crystal, symmetry, system, method, remark, work function [eV], experiment
AuBr, -, "Te atom occupying a Br lattice site (TeBr) in a sheet, 25% Te substitution", PBEsol, "doubtful: the cells may differ in a second way, such as a distortion that only some of them made, so their differences needn't come from the stated change", 5.32, -
CoTe2, #58, "(010)-oriented surface, 12.4 Å slab", PBE, -, 4.68, -
TaIrSi, #62, "(010)-oriented surface, 5.7 Å slab", PBE, -, 4.69, -
TaSe2, P63/mmc, "sheet, 1 layer", optB88-vdW, -, 5.56, "TaSe2 (P63/mmc): work function = 5.5 eV (film, 4 layers, in-situ ultraviolet photoemission)"
Ta2TiC3, #71, "(001)-oriented surface, 18.8 Å slab", PBEsol, -, 3.83, -
SiP, -, "Se atom occupying a P lattice site (SeP) (site 3 of 3) in a sheet, 1/18 substitution", LDA, doubtful, 4.25, -
HfVN2, #187, "(11-20)-oriented surface, 8.9 Å slab", PBEsol, -, 2.90, -
ordered Zr0.5Ti0.5N, #166, "(10-10)-oriented surface, 5.4 Å slab", PBEsol, -, 3.86, -
dhcp Al, -, "(0001)-oriented surface, 4.7 Å slab", LDA, -, 4.63, Al (Fm-3m): work function = 4.2 eV (approximate)
MnFeNi, #156, "(11-20)-oriented surface, 4.9 Å slab", PBEsol, doubtful, 4.56, -
face-centered cubic Ru, -, "(111)-oriented surface, 10.9 Å slab", PBE, -, 4.96, "Ru (hcp, P63/mmc): work function = 4.71 eV (298 K)"
AgCu2Sn, #11, "(010)-oriented surface, 8.9 Å slab", PBE, -, 4.47, -
alpha-Fe, -, "(111)-oriented surface, 8.9 Å slab", PBEsol, -, 4.09, work function = 4.81 eV ((111) face)
MnPdTe2, P-3m1, "(11-20) surface, 6.2 Å film", PW91, -, 4.68, -
CoTi, #221, "(110)-oriented surface, 8.3 Å slab", r2SCAN, doubtful, 4.17, -
WMo2, Cmcm, "(001) surface, 6.7 Å film", r2SCAN, -, 4.81, -
AuIn4, #68, "(110)-oriented surface, 5.6 Å slab", WC, -, 4.19, -
Co2PBr, #187, "(11-20)-oriented surface, 4.8 Å slab", PBEsol, -, 5.23, -
FeB-type TiSi, #62, "(100)-oriented surface, 13.1 Å slab", PBE, -, 2.94, -
TaNbWC3, I4mm, "(110) surface, 6.6 Å film", LDA, -, 4.13, -
Sn2Sb2Te5, #8, "(010)-oriented surface, 9.3 Å slab", PBEsol, -, 4.51, -
alpha-Bi, -, "(0001)-oriented surface, 11.6 Å slab", PBEsol, -, 4.27, "Bi (rhombohedral, R-3m): work function = 4.34 eV"
SnO2, -, "thin (100)-oriented layer, ~11 Å thick, outermost O replaced by S", PBE, -, 5.67, -
CsCl-type LiHg, -, "(110)-oriented surface, 11.5 Å slab", LDA, -, 3.97, -